DFT results

- URh2B4 (uranium rhodium boride) in Immm, #71, no spin: r²SCAN mean atomic volume 10.7 Å³ per atom
- LuCu2Al in R-3m: r²SCAN mean atomic volume 15.8 Å³ per atom
- Ag$_{2}$BaGeSe$_{4}$ in I222, no. 23: GGA-PBE mean atomic volume 27.9 Å³ per atom; vs measured: volume = 26.44 Å³/atom (diffraction)
- Ca3GeN in Pm-3m: GGA-PBE mean atomic volume 22.4 Å³ per atom; vs measured: volume = 21.53 Å³/atom (diffraction)
- trigonal Ca2ThI6 (calcium thorium iodide) in P3m1, #156: r2SCAN+rVV10 mean atomic volume 38.6 Å³ per atom
- WFeB$_{2}$ in Pnma, no. 62, no spin: r²SCAN mean atomic volume 9.1 Å³ per atom
- Fe$_{2}$WN$_{3}$ in P-6m2, no. 187: r²SCAN mean atomic volume 9.7 Å³ per atom
- Na2NiIrO4 in P2/m: r2SCAN+U mean atomic volume 10.7 Å³ per atom
- PaSiN$_{3}$ in R-3c, no. 167: r²SCAN mean atomic volume 10.1 Å³ per atom
- RbCr(C2O4)2·2H2O in C2/m: r2SCAN+U mean atomic volume 12.2 Å³ per atom; vs measured: volume = 12.22 Å³/atom (293 K, diffraction)
- CuScS$_{2}$ in P1, no. 1: r²SCAN mean atomic volume 18.3 Å³ per atom; vs measured: CuScS2 (P3m1): volume = 18.40 Å³/atom (diffraction)
- Lu4B3C4 in C2/m: r²SCAN mean atomic volume 12.5 Å³ per atom